DFT results

formula & symmetry & system & theory & remark & result & measured \\
\hline
YPb2NbO6 & #123 & - & PBEsol & doubtful & directionally averaged hole effective mass (harmonic mean) 0.705 m_e & - \\
cubic perovskite YAlO3 & - & - & PBEsol & - & lowest Γ-point phonon frequency excluding acoustic modes (imaginary reported as negative) -80.08 cm⁻¹; ε∞ (isotropic average) 4.682; long-wavelength refractive index n∞ averaged over polarisation directions 2.164; Δn (ne − no) 0.000 & YAlO3 (Pnma): refractive index 1.95 (single crystal, at 370 nm, Ce-activated), size of the birefringence 0.017 (single crystal, at 589 nm); YAlO3 (orthorhombic distorted perovskite (Pbnm), Pnma): electronic permittivity 3.625 (single crystal, along b, 300 K, spectroscopic ellipsometry) \\
HfZr2Ti2N5 & I4/mmm & -1.2% biaxial strain in the (110) plane & PBE & - & ε⊥ (normal to the (110) plane) 0.560 % & - \\
HfTa5C6 & #164 & uniaxial strain ε = -2.4% along [0001] & PBEsol & - & atomic volume 11.0 Å^3/atom & - \\